- low-BaSi2O5: r2SCAN+rVV10 volume 14.8 Å³ per atom [experiment: volume = 15.05 Å³/atom (diffraction)]
- CoAl(BO3)2 (R-3): r²SCAN volume 7.9 Å³ per atom
- Fe2 Ga6 Ru9 Ta1 (P-31m, no. 162): r²SCAN volume 13.6 Å³ per atom
- Ga1 Pt1 S1 (P21/c, no. 14): HSE06 volume 17.3 Å³ per atom
- Be2 H1 P1 (P21/c, no. 14): r2SCAN+rVV10 volume 10.5 Å³ per atom
- S1 Ta1 (R-3m, no. 166): r²SCAN volume 19.8 Å³ per atom
- At1 Br1 (Cmc21, no. 36): r2SCAN+D4 volume 43.3 Å³ per atom
- Be2 Ge1 O4 (I-42d, no. 122): r²SCAN volume 8.7 Å³ per atom